ZrCl4 in P2/c, no. 13, shear strain of +3.6% between the [001] and [010] directions / DFT-LDA / electron effective mass m*: 2.21 m0
Ni2AlSb in Pmn21 / r²SCAN+rVV10 / average DOS within approximately ±0.2 eV of the Fermi level: 0.341 states/eV per atom
AuBe5-type ZrNi5 in F-43m, -2.4% biaxial strain in the (111) plane, other dimensions held / PET-OMat-S (machine-learned potential) / strain energy per atom: 20.76 meV per atom / average of the two in-plane principal stresses (tension taken as positive): -11.90 GPa
Li2ZrMn3O8 in Cc, no. 9 / PBE+U / V/N: 10.9 Å3/atom
Ag3Cu5O4 in Cm, no. 8, [001] axis strained uniaxially by +0.8% / PET-MAD-S 1.6+D3(BJ) (machine-learned potential) / V/N: 14.1 Å3/atom
BeAl in P-6m2, no. 187 / DFT-LDA / V/N: 12.4 Å3/atom
simple cubic Sn / DFT (PBE) / V/N: 29.4 Å3/atom [expt.: Sn (I41/amd): volume = 27.05 Å³/atom (diffraction)]
Pb4MgSe3Te2 in R3m / GFN1-xTB (tight binding) / lowest ω_opt(Γ) (< 0 if imaginary): 39.96 cm^-1